ReO3-type tungstia was studied in DFT-PBEsol (remark: without LO-TO splitting), where its top zone-centre optical mode equals 589 cm^-1.

Within DFT-PBEsol, orthorhombic TiGeO4 (Cmmm, orthorhombic) (+1% equibiaxial strain in (010)) (remark: without LO-TO splitting) is found to have a top zone-centre optical mode of 784 cm^-1.

MnCo3 (Pm-3m) (on the lattice of TiCo3) was studied in DFT-PBE (remark: without LO-TO splitting), where its top zone-centre optical mode equals 276 cm^-1.

Within PET-OMat-S (machine-learned potential), hexagonal V4P2O (P-6m2, hexagonal) (remark: without LO-TO splitting) is found to have a top zone-centre optical mode of 559 cm^-1.

rock-salt NaCl (Fm-3m) (-1% uniaxial strain along [001]) was studied in revPBE (remark: without LO-TO splitting), where its top zone-centre optical mode equals 144 cm^-1. Experimentally, NaCl (Fm-3m) has a highest zone-centre phonon of 164 cm⁻¹ (film, far-infrared transmission).

Within DFT-PBEsol, tetragonal CuKH3 (I4/mcm, tetragonal) (uniaxial strain ∥ [110]: +2.4%, transverse dimensions constant) (remark: doubtful: the cells may differ in a second way, such as a distortion that only some of them made, so their differences needn't come from the stated change; without LO-TO splitting) is found to have a top zone-centre optical mode of 1518 cm^-1.

hexagonal NiRu3 (P-6m2, hexagonal) (+2% equibiaxial strain in (0001)) was studied in PET-OMat-S (machine-learned potential) (remark: without LO-TO splitting), where its top zone-centre optical mode equals 269 cm^-1.

zinc-blende copper monochloride (uniaxial strain ∥ [001]: +2%, transverse dimensions constant) was studied in GFN1-xTB (tight binding) (remark: without LO-TO splitting), where its top zone-centre optical mode equals 215 cm^-1. In experiments on unstrained CuCl (F-43m), the highest zone-centre phonon is 173 cm⁻¹ (single crystal, 80 K, Raman).

A 2D slab of lead monoselenide (under an in-plane biaxial strain of +1.2%) was studied in GFN1-xTB (tight binding) (remark: without LO-TO splitting), where its top zone-centre optical mode equals 201 cm^-1.

Within PET-OMAD-S (machine-learned potential), zinc-blende GaN (F-43m) (remark: without LO-TO splitting) is found to have a top zone-centre optical mode of 530 cm^-1. When GaN (F-43m) is measured, the highest zone-centre phonon is 552 cm⁻¹.

Within DFT (LDA), tetragonal Pt2Ti2GeSi (P-4m2, tetragonal) (+1.5% equibiaxial strain in (001)) (remark: without LO-TO splitting) is found to have a top zone-centre optical mode of 350 cm^-1.

Within DFT-PBEsol, rock-salt lanthanum monoarsenide (at p = 1 GPa) (remark: without LO-TO splitting) is found to have a top zone-centre optical mode of 134 cm^-1.